Calculated properties

KSbN2O8 in R-3 (-3% biaxial strain in the (0001) plane) was studied in PET-OMat-S (machine-learned potential), where its volume per atom equals 11.9 A^3/atom.
Within RPBE, rhombohedral LiOsO3 in R-3c, #167 (ε_biax = +1.5% in the (0001) plane) is found to have an electronic density of states near the Fermi level (within about 0.2 eV) of 0.526 states/eV per atom.
tetragonal LiCoTaO4 in P4322, #95 was studied in PBE+U, where its formation energy from the elements equals -2.61 eV atom⁻¹.
Experimentally, CsGeI3 (R3m) has a volume of 42.79 Å³/atom (293 K, diffraction). rhombohedral CsGeI3 was studied in GGA-PBEsol, where its volume per atom equals 40.0 A^3/atom.
Experiment gives TiO2 (I41/amd) a smallest direct gap of 3.98 eV (anatase, experiment quoted from earlier work). anatase TiO2 in I41/amd, #141 was studied in PBE+D3(BJ), where its computed Eg^dir equals 2.452 eV.
When In2O3 (cubic, Ia-3) is measured, the band gap is 2.8 eV. monoclinic In2O3 in C2/m, #12 was studied in HSE06@PBE, where its computed Eg^dir equals 2.479 eV.
Within DFT-LDA, cubic ordered SrZr0.5Ti0.5O3 in Fm-3m, #225 is found to have a volume per atom of 12.6 A^3/atom.
Within GGA-PBE, orthorhombic Ga4NAs3 in Cmmm, #65 is found to have a computed band gap Eg of 0.00 eV.
Within GGA-PBEsol, trigonal Al3P2As in P3m1, #156 is found to have a me* of 0.32 mₑ.
Within SevenNet-0 (machine-learned potential), Ga2AlP3 in Cm is found to have a formation energy from the elements of -0.50 eV atom⁻¹.
Within r2SCAN meta-GGA, LiAg2F6 in P321 (remark: doubtful: it includes the strain energy of another functional's geometry) is found to have a formation energy from the elements of -1.64 eV atom⁻¹.
monoclinic Ta2NbMoC4 in C2/m, #12 (ε_biax = -1.5% in the (100) plane) was studied in GGA-PBEsol, where its volume per atom equals 10.6 A^3/atom.
monoclinic TaWReP3 in Cm, #8 was studied in vdW-DF-cx, where its volume per atom equals 14.7 A^3/atom.
Within GW (G₀W₀@LDA), cubic MgS in F-43m, #216 is found to have a computed Eg^dir of 5.046 eV.
Within GGA-PBE, monoclinic NaBiO2 in C2/c, #15 is found to have a shortest bond length from Bi to its first coordination sphere of 2.140 Å and a longest Bi bond length in the first coordination shell of 2.391 Å.
Within GGA-PBEsol, orthorhombic ordered Ga0.5Al0.5N in Pmc21, #26 (uniaxial strain ∥ [010]: -1%) is found to have a volume per atom of 10.9 A^3/atom.